DFT results

An isolated sheet of Ti2Se3S was studied in PBE, where its ionization energy equals 6.15 eV.
Within PBE+U, CdCo3O4 (R-3c) is found to have an E_f of -1.02 eV atom⁻¹.
Within HSE06+D3(BJ), an isolated sheet of InGaSe2 (remark: doubtful: the step to a band edge, which was taken from another method's bands, may not hold here) is found to have a computed VBM–CBM gap of 2.26 eV.
MgZnO2 (P4/mmm, no. 123) (+0.75% biaxial strain in the (001) plane) was studied in WC, where its mean atomic volume equals 9.7 Å³ per atom.
Within r²SCAN, ZnLaScO4 (I4mm, no. 107) is found to have an average electron effective mass of 0.69 m_e.
MnWSb2 (P-3m1, no. 164) (at 3 GPa) was studied in PBE, where its mean atomic volume equals 19.8 Å³ per atom.
Within PBE, Ce2ZrO6 (Immm) (+0.5% biaxial strain in the (100) plane) is found to have a computed smallest valence-to-conduction band gap at the same k-point of 1.945 eV.
Within BLYP, ThPb (Pm-3m, no. 221) (remark: doubtful) is found to have an average Fermi velocity of 2.928 10⁵ m/s.
rock-salt HfN (Fm-3m) was studied in PBE, where its compression modulus equals 272 GPa. When it is measured, the bulk modulus is 306 GPa (rock salt, from single-crystal elastic constants).
Mo4Te7S (Cm) (-3% biaxial strain in the (001) plane) was studied in rev-vdW-DF2, where its lattice parameter a equals 27.73 Å, its unit-cell edge length b equals 3.381 Å, its cell parameter along the c axis equals 6.094 Å, its density equals 7.771 g/cc, its average nearest-neighbour interatomic distance equals 2.638 Å and its minimum distance from S to its nearest neighbors equals 2.429 Å.
Within PBE, IrPtSi2 (P21/m, no. 11) is found to have a mean atomic volume of 14.9 Å³ per atom.
Within PET-OMAD-S (machine-learned potential), W2SeO9 (Cmmm, no. 65) (remark: without LO-TO splitting) is found to have an ω_max(Γ) of 937 1/cm.
Within PBEsol, Ti3Ta2Nb3C4 (P3m1) (+2.4% biaxial strain in the (0001) plane) is found to have a density of states within about 0.4 eV of the Fermi energy of 0.745 states/eV per atom, a ΔE vs. the undeformed cell of 22.38 meV atom⁻¹ and a mean in-plane normal stress in the tension-positive convention of 10.60 GPa.
Si3As4 (I-43d) was studied in PET-OMAD-S (machine-learned potential) (remark: without LO-TO splitting), where its ω_max(Γ) equals 400 1/cm.
Ge3Si5C4 (Pm, no. 6) (+2.4% biaxial strain in the (100) plane) was studied in r²SCAN, where its density of states within about 0.4 eV of the Fermi energy equals 0.148 states/eV per atom and its mean in-plane normal stress in the tension-positive convention equals 4.425 GPa.
NaBa2Mn3O6 (Fmmm, no. 69) was studied in r²SCAN, where its net magnetization equals 0.83 μ_B/atom.
A sheet of In2Se3 was studied in PBEsol, where its ionization energy equals 6.17 eV.
tetragonal germanium dioxide (+2.25% shear strain between [110] and [001]) was studied in rigid-ion Morse (force field), where its ΔE vs. the undeformed cell equals 2.511 meV atom⁻¹ and its shear stress σ_s equals 3.806 GPa.
Cr6RuIrN2 (P4/mmm, no. 123) (+2% biaxial strain in the (001) plane) was studied in MACE-MPA-0 (machine-learned potential), where its mean atomic volume equals 11.1 Å³ per atom.
Fe2Ru3Ni3 (Pmmm, no. 47) (+2.4% uniaxial strain along [010]) was studied in PBEsol, where its lattice parameter a equals 3.517 Å, its unit-cell edge length b equals 3.702 Å, its cell parameter along the c axis equals 7.265 Å, its density equals 10.38 g/cc, its average nearest-neighbour interatomic distance equals 2.520 Å and its minimum distance from Ni to its nearest neighbors equals 2.510 Å.
Zn3SeTe2 (P3m1, no. 156) was studied in PBE, where its m_h* (harmonic average over directions) equals 0.177 m_e, its G_H equals 23.50 GPa, its Young's modulus (Voigt–Reuss–Hill average) equals 60.35 GPa, its elastic stiffness constant C11 equals 82.36 GPa and its elastic stiffness constant C12 equals 30.58 GPa.
Within MACE-MPA-0 (machine-learned potential), trigonal lithium niobate is found to have a mean atomic volume of 11.2 Å³ per atom. In experiments on LiNbO3 (R3c), the volume is 10.55 Å³/atom (diffraction).
Within PET-MAD-S 1.6 (machine-learned potential), InGaO2 (P63/mmc, no. 194) is found to have a mean atomic volume of 12.7 Å³ per atom.
MoSeTe (P-6m2, no. 187) was studied in rev-vdW-DF2, where its compression modulus equals 45 GPa.
L10 FePd (P4/mmm) was studied in EAM (force field), where its mean atomic volume equals 13.4 Å³ per atom.
PtNiSi2 (Pmn21) (+1.5% uniaxial strain along [010], other dimensions held) was studied in RPBE, where its computed VBM–CBM gap equals 0.00 eV.
Within PBE, titanium monoxide (TiO) (Fm-3m, no. 225) is found to have a mean atomic volume of 9.9 Å³ per atom. Experiment gives TiO (Fm-3m) a volume of 9.89 Å³/atom (diffraction).
MoIrCoNi (Pmmm, no. 47) was studied in PBE, where its density of states within about 0.2 eV of the Fermi energy equals 1.074 states/eV per atom and its average Fermi velocity equals 2.434 10⁵ m/s.
Within r²SCAN, cubic perovskite barium hafnium sulfide is found to have a m_h* (harmonic average over directions) of 0.589 m_e.
Within MACE-MPA-0 (machine-learned potential), RhCuAl (Fmmm, no. 69) is found to have a mean atomic volume of 14.0 Å³ per atom.
Within r²SCAN, ZrTi3Si4 (Cmc21, no. 36) (+3% biaxial strain in the (100) plane, other dimensions held) is found to have a density of states within about 0.4 eV of the Fermi energy of 0.402 states/eV per atom, a ΔE vs. the undeformed cell of 28.70 meV atom⁻¹ and a mean in-plane normal stress in the tension-positive convention of 9.146 GPa.
Within WC, double perovskite cesium sodium yttrium chloride (remark: doubtful) is found to have a m_h* (harmonic average over directions) of 1.661 m_e.